Formula; Space group; Case; experiment; Method; Remark; Result
La3Zn2; I4/mmm; -; -; SOGGA; -; electronic density of states near the Fermi level (within about 0.4 eV) 0.981 states/eV per atom
Sc2O2ClBr; P4mm; -; -; GGA-PBEsol; without LO-TO splitting; maximum zone-center phonon frequency (no LO-TO splitting) 608 cm⁻¹
HfPt4Se9Te; P3m1; (0001) plane strained biaxially by +2.4%, remaining dimensions unchanged; -; rMS-RPBEl; -; electronic density of states near the Fermi level (within about 0.4 eV) 0.229 states/eV per atom
SrCaW2O8; I-4; -; -; r2SCAN+D3(BJ); -; enthalpy of formation -2.9 eV per atom
MgYAu2; P63/mmc; -; -; r²SCAN; -; "theoretical density 10.00 g/cc; average nearest-neighbor distance 2.848 Å; lattice parameter along the a axis 4.636 Å; lattice constant c 9.049 Å; average Y-site bond length (8 nearest neighbors) 3.056 Å"
Hg5S3Te2; R3m; -; -; GGA-PBEsol; without LO-TO splitting; maximum zone-center phonon frequency (no LO-TO splitting) 268 cm⁻¹
FeB-type HfSi; Pnma; at 2.5 GPa; "HfSi (Pnma): a = 6.889, b = 3.772, c = 5.223 Å (diffraction, on the paper's own axes); HfSi (Pnma) at ambient pressure: density 10.28 g/cm³ (X-ray)"; r²SCAN; -; "lattice parameter along the a axis 6.827 Å; unit cell dimension b 3.754 Å; lattice constant c 5.202 Å; theoretical density 10.29 g/cc; average nearest-neighbor distance 2.564 Å; shortest center-to-vertex distance in the Si coordination polyhedron 2.440 Å"
copper(I) tetracyanoborate (CuBC4N4); P-43m; biaxial ε∥ = +2.4%, (111) plane; -; r2SCAN+D3(BJ); -; calculated Eg 3.4 eV